Simulation summary

Q: What does SevenNet-l3i5 (machine-learned potential) give for orthorhombic dicobalt silicide?
A: The volume is 10.7 A^3/atom.
In experiments on it, the volume is 10.89 Å³/atom (diffraction).

Q: What does PBE0@PBE give for cubic BaZrO3 (Pm-3m) (at 3 GPa)?
A: The theoretical lowest direct bandgap is 5.981 eV.
In the lab, BaZrO3 (cubic perovskite, Pm-3m) at ambient pressure shows a smallest direct gap of 4.86 eV (UV-visible transmittance).

Q: What does PET-MAD-S 1.6 (machine-learned potential) give for ordered Sc0.25Al0.75N (P3m1, no. 156)?
A: The volume is 11.4 A^3/atom.

Task: estimate the r²SCAN result for ordered In0.75Ga0.25Se (Cmmm, no. 65) (uniaxial [001] strain of +1.5%).
Answer: a-axis lattice constant 8.180 Å, unit-cell edge length b 11.56 Å, lattice parameter c 4.148 Å, theoretical density 6.183 g/cm3, average nearest-neighbor distance ⟨dNN⟩ 2.870 Å and shortest Ga–neighbor distance in the first coordination shell 2.944 Å

Task: estimate the GGA-PBEsol result for Ag3Cu3Sn2 (Pm, no. 6).
Answer: volume 16.1 A^3/atom

Task: estimate the LDA result for a 2D form of Tl4O3 (both in-plane lattice constants changed by -2%).
Answer: CBM depth below vacuum 3.81 eV

Q: What does r²SCAN give for Al6P4SbAs (Cm)?
A: The lowest zone-center optical phonon frequency (negative if imaginary) is 85.89 1/cm.

Q: What does GFN1-xTB (tight binding) give for ordered MoS0.5Se1.5 (P-6m2, no. 187) (remark: doubtful: it relaxed to a cell whose proportions differ from the given one's by over 8%)?
A: The volume is 19.6 A^3/atom.

Q: What does PET-OMat-S (machine-learned potential) give for hexagonal zinc(II) selenide?
A: The lowest zone-center optical phonon frequency (negative if imaginary) is 53.10 1/cm.

Q: What does GGA-PBEsol give for Ti3VO8 (Cm)?
A: The volume is 11.6 A^3/atom.

Task: estimate the LDA result for hcp Ru (P63/mmc) (-3.6% biaxial strain in the (11-20) plane, other dimensions held).
Answer: electronic DOS in a window of about ±0.2 eV centered on the Fermi energy 0.687 states/eV per atom, average Fermi velocity 7.354 10⁵ m/s, energy difference ΔE with respect to the unstrained lattice 108.3 meV/atom and mean biaxial stress (tension positive) -40.05 GPa

Q: What does PBE+D3(BJ) give for trigonal selenium (P3221, no. 154) ((10-10) plane strained biaxially by -1.2%)?
A: The lowest zone-center optical phonon frequency (negative if imaginary) is 128.5 1/cm.

Task: estimate the HSE06@PBE result for ordered Cd0.5Zn0.5Te (P3m1, no. 156).
Answer: theoretical E_gap 1.35 eV

Task: estimate the LDA result for magnesium metagermanate (R-3, no. 148) (in the MgSiO3 lattice) (remark: without LO-TO splitting).
Answer: highest phonon wavenumber at q = 0 (without LO–TO splitting) 806 1/cm
Experiment gives unstrained MgGeO3 (R-3) a highest zone-centre phonon of 722 cm⁻¹ (powder, Raman and infrared spectroscopy).

Q: What does PET-OMat-S (machine-learned potential) give for TaNbVN3 (P-6m2, no. 187) (ordered P-6m2 structure with 14% unlike-atom pairs)?
A: The VRH shear modulus G is 211.8 GPa, the aggregate Young's modulus Y (VRH) is 520.4 GPa, the highest Γ-point phonon frequency of the simulation cell is 644.1 1/cm, the ΔE relative to the P3m1 configuration is 0.923 meV/atom, the Poisson's ratio (Voigt–Reuss–Hill average) is 0.229 and the longitudinal wave velocity of the polycrystalline aggregate is 7.806 km/s.

Q: What does rVV10 give for molybdomenite (lead selenite) ((001) plane strained biaxially by -1.6%)?
A: The a-axis lattice constant is 4.461 Å, the unit-cell edge length b is 5.521 Å, the lattice parameter c is 6.756 Å, the theoretical density is 6.942 g/cm3, the average nearest-neighbor distance ⟨dNN⟩ is 1.900 Å and the shortest Se–neighbor distance in the first coordination shell is 1.727 Å.
In experiments on PbSeO3 (P21/m), a = 4.544, b = 5.514, c = 6.634 Å (single crystal, single-crystal X-ray diffraction, on the paper's own axes). In experiments on unstrained PbSeO3 (monoclinic, P21/m), the density is 7 g/cm³ (298 K).

Q: What does TPSS give for ordered BaZr0.5Ti0.5O3 (Fm-3m, no. 225) (uniaxial [001] strain of +1%) (remark: doubtful: it includes the strain energy of another functional's geometry)?
A: The energy difference ΔE with respect to the unstrained lattice is -1.093 meV/atom.

Task: estimate the GGA-PBE result for Hg2AsCl (R3m, no. 160).
Answer: volume 32.3 A^3/atom

Q: What does PET-OMat-S (machine-learned potential) give for ordered Ge0.2Si0.8 (C2/m, no. 12)?
A: The bulk modulus K is 81 GPa.

Task: estimate the WC result for ordered SrZr0.5Ti0.5O3 (Pmm2, no. 25) (remark: doubtful).
Answer: hole effective mass (harmonic mean over directions) 1.348 m_e

Q: What does PET-MAD-S 1.6 (machine-learned potential) give for Li5AuCl6 (C2/m, no. 12)?
A: The bulk modulus K is 27 GPa.

Q: What does HSE give for ordered Cs1.5Rb0.5PtCl6 (P-4m2, no. 115)?
A: The theoretical lowest direct bandgap is 3.425 eV.

Task: estimate the GGA-PBE result for IrPtGe2 (Pmc21, no. 26) ((010) plane strained biaxially by -2.4%).
Answer: theoretical E_gap 0.00 eV

Task: estimate the GGA-PBE result for HfTa2C3 (P-3m1, no. 164) (uniaxial [1-100] strain of -1%).
Answer: volume 11.4 A^3/atom